DFT results

* hexagonal WN (No. 194): DFT (LDA) volume 9.8 Å³ per atom [experimental value: WN (P-6m2): volume = 10.23 Å³/atom (diffraction)]
* orthorhombic Hf2K2O5 (No. 52): PET-MAD-S 1.6 (machine-learned potential) volume 15.0 Å³ per atom
* KBiHf2O6 (Amm2), at 15 GPa: PET-OMAD-S (machine-learned potential) volume 12.8 Å³ per atom
* trigonal Ga2PBr (No. 156): DFT (LDA) volume 26.0 Å³ per atom
* w-BN (P63mc), +2% uniaxial strain along [0001]: SevenNet-l3i5 (machine-learned potential) volume 6.1 Å³ per atom [experimental value: unstrained BN (F-43m): volume = 5.91 Å³/atom (diffraction)]
* rhombohedral ordered CdS0.6Se0.4 (No. 160): DFT-PBE volume 27.6 Å³ per atom
* rutile-type CuF2 (No. 136), -1.2% equibiaxial strain in (001): MACE-MPA-0 (machine-learned potential) volume 11.6 Å³ per atom [experimental value: unstrained CuF2 (P21/c): volume = 11.45 Å³/atom (diffraction)]
* trigonal ordered Mg0.5Cd0.5Se (No. 156), P3m1-ordered, unlike-pair fraction 38%: PET-OMat-S (machine-learned potential) volume 28.4 Å³ per atom